According to PET-OMAD-S (machine-learned potential), triclinic CsGeTaS<sub>5</sub> (space group P-1) (+1.2% biaxial strain in the (001) plane) has a cell volume per atom of 26.4 Å3/atom.
According to r2SCAN+D3(BJ), triclinic C<sub>34</sub>H<sub>42</sub>N<sub>6</sub>NiS<sub>4</sub> (space group P-1) has a cell volume per atom of 10.0 Å3/atom. Experimentally, it has a volume of 10.96 Å³/atom (296 K, diffraction).